Calculated properties

Crystal & Space group & System & Method & Remark & Highest phonon wavenumber at q = 0 (without LO–TO splitting) [cm⁻¹] & lab value \\
\hline
LaErPAs & R3m & - & SevenNet-0 (machine-learned potential) & without LO-TO splitting & 237 & - \\
α-cristobalite SiO2 & P41212 & -1% uniaxial strain along [001] & PBE & without LO-TO splitting & 1169 & unstrained SiO2 (P41212): highest zone-centre phonon = 1196 cm⁻¹ (powder, infrared spectroscopy) \\